Ru$_{6}$Rh (R$\bar{3}$m) by DFT-PBEsol → lowest q = 0 optical phonon frequency ν$_{opt}$ (minus sign if imaginary) 75.82 cm^-1
MoTa$_{11}$ (Cmmm) by DFT-PBEsol → calculated E$_{g}$ 0.00 eV
GaAlSSe$_{2}$ (Cm), Cm order with 71% unlike pairs by DFT-HSE06 → mass density 3.886 g cm⁻³, mean NN distance 2.287 Å
HgSn$_{2}$PbTe$_{4}$ (Cmmm) by DFT-r2SCAN → average DOS within approximately ±0.2 eV of the Fermi level 0.205 states/eV per atom
AuCoBa$_{2}$N (P4/mmm), -1% biaxial strain in the (001) plane by DFT-r2SCAN → a 5.689 Å, lattice parameter c 3.546 Å, mass density 7.879 g cm⁻³, mean NN distance 2.517 Å, minimum first-shell coordination distance d$_{min}$ of N 1.773 Å, longest center-to-vertex distance in the N coordination polyhedron 1.773 Å
NiSe$_{2}$ (C2/m) by r2SCAN+SOC → average DOS within approximately ±0.2 eV of the Fermi level 0.533 states/eV per atom
MgSiO3 (P21/c), +2% biaxial strain in the (100) plane by DFT-HSE06 (remark: doubtful: the cell isn't fully relaxed) → cell volume per atom 10.9 Å^3/atom; vs observed: unstrained MgSiO3 (Pbca): volume = 10.42 Å³/atom (diffraction)
ordered NbW$_{0.5}$Mo$_{0.5}$O$_{4}$ (Cmmm) by DFT-HSE06 → maximum spin magnetic moment on a single atom 2.176 μ_B
CoFe7 (Fm-3m), on the lattice of CoCu7 by DFT-HSE06 → calculated E$_{g}$ 0.00 eV
Mo$_{3}$ZrSe$_{6}$Te$_{2}$ (P3m1) by DFT (LDA) (remark: doubtful: it includes the strain energy of another functional's geometry) → formation energy -0.54 eV/atom
Bi$_{2}$Se$_{3}$ (P31c) by DFT-r2SCAN → electron effective mass 0.25 m₀; vs observed: Bi2Se3 (R-3m): electron mass = 0.155 m_e
SnAu$_{3}$Mg$_{4}$ (R$\bar{3}$m) by SevenNet-l3i5 (machine-learned potential) (remark: without LO-TO splitting) → highest Γ-point phonon frequency 211 cm^-1